DFT results

According to r2SCAN, HfV2SnS8 (P2/m) (ferromagnetic configuration) (remark: doubtful: it includes the strain energy of another functional's geometry) has a ΔH_f of -1.0 eV/atom.
According to PBEsol, Sc4PtAg3 (P4/mmm) has a K_0 of 104 GPa.
At the r2SCAN level, Si2ZrGeO8 (I-42m) shows a harmonic mean of the directional hole effective masses of 2.037 m_e.
According to r2SCAN+SOC, InGaAl5As7 (R3m) has an average electron effective mass of 0.12 m_e.
According to PBEsol, La2YLi3O6 (C2/m) has a ΔH_f of -2.8 eV/atom.
At the evGW0@r2SCAN level, C12H24N2S2 (P-1) (external pressure of 3 GPa) shows a calculated lowest direct bandgap of 4.485 eV.
In experiments on Rb (Im-3m), the volume is 88.23 Å³/atom (77 K, diffraction). At the PET-OMat-S (machine-learned potential) level, hcp Rb (P63/mmc) shows a volume per atom of 91 Å3/atom.
At the HSE06@PBE level, lutetium fluoride (LuF3) (Pm-3m) (ε_[001] = -1.2%, uniaxial) shows a calculated lowest direct bandgap of 9.437 eV.
In the lab, HgS (phase not stated) shows a band gap of 2.0 eV (pigment vermilion). At the LDA level, mercury sulfide (HgS) (P42/mnm) shows a calculated E_gap of 0.0 eV.
At the PET-OMAD-S (machine-learned potential) level, Ta8Hg (I4/mmm) shows a volume per atom of 18 Å3/atom.
At the N12 level, Ni9GaGe2 (I4/mmm) (67% unlike-species pairs, I4/mmm ordering) (remark: doubtful: it includes the strain energy of another functional's geometry) shows a ΔH_f of -0.4 eV/atom.
At the r2SCAN level, CaAlCl5 (C2/c) (remark: doubtful) shows a harmonic mean of the directional hole effective masses of 2.062 m_e.
According to PBEsol, ordered Al2In0.5Ga0.5N (P-6m2) has a K_0 of 92 GPa.
At the r2SCAN level, ordered CdS0.4Se0.6 (I4/mmm) (ε_[001] = -3.6%, uniaxial) shows a lattice parameter along the a axis of 4.012 Å, a lattice parameter c of 26.95 Å, a crystallographic density D_x of 6.609 g/cm^3, an average nearest-neighbor distance ⟨d_NN⟩ of 2.657 Å, a minimum distance from Cd to its nearest neighbors of 2.582 Å and a d_max from Cd to its first coordination shell of 2.837 Å.
At the PET-MAD-S 1.6 (machine-learned potential) level, Hf3Mo2Se9Te (P3m1) (remark: doubtful: it includes the strain energy of another functional's geometry) shows a ΔH_f of -1.0 eV/atom.
Measurements on unstrained ScOF (P21/c) find a volume of 11.46 Å³/atom (diffraction). At the r2SCAN level, monoclinic scandium oxyfluoride (P21/c) (+1% (001) biaxial strain) shows a volume per atom of 12 Å3/atom.
At the PET-OMAD-S (machine-learned potential) level, SrCaCr2O8 (I-4m2) shows an elastic tensor component C44 of 26.77 GPa, a polycrystalline Poisson's ratio ν (Hill average) of 0.337, an isotropic aggregate V_P of 5.405 km s⁻¹, a S-wave velocity of the polycrystalline material of 2.680 km s⁻¹ and an elastic Debye temperature θ_D of 368.3 K.
Measurements on C2HgN2 (I-42d) find a volume of 20.90 Å³/atom (diffraction). According to PET-OMAD-S+D3(BJ) (machine-learned potential), C2HgN2 (I-42d) (remark: doubtful: it relaxed to a cell whose proportions differ from the given one's by over 8%) has a volume per atom of 20 Å3/atom.
At the PBEsol level, TiNi4Zn2Ge (P4/mmm) shows a ΔH_f of -0.3 eV/atom.
At the PET-MAD-S 1.6+D3(BJ) (machine-learned potential) level, potassium hexafluoroantimonate (KSbF6) (Fm-3m) (ε_[001] = +1%, uniaxial) shows an E(ε) − E(0) of 0.374 meV per atom and a σ (uniaxial, tension positive) of 0.513 GPa.
Experimentally, unstrained YN (Fm-3m) has a smallest direct gap of 1.45 eV (powder, optical absorption edge). According to HSE06, rock-salt yttrium nitride (Fm-3m) (+0.8% (110) biaxial strain) has a calculated lowest direct bandgap of 1.544 eV, an E(ε) − E(0) of 2.151 meV per atom and a ⟨σ_∥⟩ (tension positive) of 3.080 GPa.
According to SCAN, SnSi2O6 (C222) (33% unlike-species pairs, C222 ordering) (remark: doubtful: it includes the strain energy of another functional's geometry) has a ΔH_f of -2.5 eV/atom.
At the PET-OMat-S (machine-learned potential) level, GaAl2Bi3 (P3m1) (on the lattice of GaAl2Sb3) shows a K_0 of 60 GPa.
At the PBEsol level, MnFeCo2Pd4 (Pmm2) (on the lattice of MnFeCo2Ni4) shows a total magnetic moment per atom of 1.2 μB per atom.